Calculated properties

According to rev-vdW-DF2, WMoSe2Te2 [P-6m2] (+2% uniaxial strain along [11-20]) has a c-axis length of 13.56 Å, a mass density of 8.286 g/cc, a mean nearest-neighbour distance of 2.635 Å, a min. Te–1NN distance of 2.706 Å, a longest Te bond length in the first coordination shell of 2.719 Å and an average lateral strain of -0.416 %. At the DFT (PBEsol) level, CdFeO₂ [P4/mmm, #123] (1.5 GPa) (remark: doubtful) shows a c-axis length of 3.074 Å. According to DFT (PBEsol), ScInGa2O6 [R3] (-1.2% uniaxial strain along [1-100]) has a c-axis length of 14.08 Å, a mass density of 6.030 g/cc, a mean nearest-neighbour distance of 1.972 Å, a min. Ga–1NN distance of 1.938 Å, a longest Ga bond length in the first coordination shell of 2.087 Å and an average lateral strain of 0.419 %. According to DFT (PBE), RhAl₄ [R-3m, #166] (remark: doubtful) has a c-axis length of 32.00 Å. At the DFT (PBE) level, Pb2SnO4 [P42/mbc] (-2.4% biaxial strain in the (100) plane) shows a c-axis length of 6.325 Å, a mass density of 7.816 g/cc, a mean nearest-neighbour distance of 2.136 Å, a min. Sn–1NN distance of 2.088 Å, a longest Sn bond length in the first coordination shell of 2.119 Å and a relative change in the (100) interplanar spacing of 3.219 %. In the lab, unstrained Pb2SnO4 (tetragonal description, ambient phase, P42/mbc) shows a = 8.728, c = 6.297 Å (single crystal, single-crystal X-ray diffraction). At the DFT (PBE) level, ZrV2H4 [I41/a] (+2.4% biaxial strain in the (110) plane) shows a c-axis length of 8.078 Å, a mass density of 5.438 g/cc, a mean nearest-neighbour distance of 1.852 Å, a min. H–1NN distance of 1.810 Å, a longest H bond length in the first coordination shell of 2.188 Å and a relative change in the (110) interplanar spacing of -2.133 %. At the r2SCAN+rVV10 level, IrOTe [P3m1] (remark: doubtful: two programs disagree under rev-vdW-DF2) shows a c-axis length of 4.675 Å. According to DFT (PBE), Si₂GeSn [R3m, #160] (ε_biax = -1.5% in the (10-10) plane) has a c-axis length of 20.03 Å, a mass density of 4.229 g/cc, a mean nearest-neighbour distance of 2.455 Å, a min. Ge–1NN distance of 2.397 Å, a longest Ge bond length in the first coordination shell of 2.577 Å and a relative change in the (10-10) interplanar spacing of 0.897 %. According to DFT (PBEsol), Au2ZnGeS4 [I-42m] (at 4.5 GPa) (remark: doubtful) has a c-axis length of 11.54 Å. According to DFT (PBEsol), Fe₆CoPdNi₂ [P4mm, #99] (under uniaxial strain of +1.5% in the [100] direction) has a c-axis length of 16.14 Å, a mass density of 8.938 g/cc, a mean nearest-neighbour distance of 2.459 Å, a min. Co–1NN distance of 2.400 Å, a longest Co bond length in the first coordination shell of 2.680 Å and an average lateral strain of -0.519 %. At the DFT (PBEsol) level, MnFeGe₄ [I422, #97] (ε_biax = +1% in the (100) plane) shows a c-axis length of 4.952 Å, a mass density of 7.832 g/cc, a mean nearest-neighbour distance of 2.511 Å, a min. Ge–1NN distance of 2.529 Å, a longest Ge bond length in the first coordination shell of 3.149 Å and a relative change in the (100) interplanar spacing of -0.433 %. According to DFT (r2SCAN), Mg₃Cd₃SeTe₅ [P3m1, #156] (ε_biax = +1.2% in the (10-10) plane) has a c-axis length of 22.53 Å, a mass density of 4.623 g/cc, a mean nearest-neighbour distance of 2.764 Å, a min. Cd–1NN distance of 2.733 Å, a longest Cd bond length in the first coordination shell of 2.860 Å and a relative change in the (10-10) interplanar spacing of -1.206 %.